Simulation summary

Compound  Symmetry  Method  Result  lab value
Hg₃ZrSe₂Cl₆  No. 164  r²SCAN+rVV10  volume 28.5 Å³/atom  Hg3ZrSe2Cl6 (P21/c): volume = 27.17 Å³/atom (diffraction)
Ca₅Pd₂Sb  No. 140  DFT (r2SCAN)  formation energy -0.77 eV/atom  -
Cs₂Er₂HfTe₆  No. 12  r²SCAN+rVV10  volume 39.3 Å³/atom  -
HfTaRu₂  No. 225  DFT (r2SCAN)  wavelength (dip in reflectance) 700 nm; reflectance (dip in reflectance) 42 %  -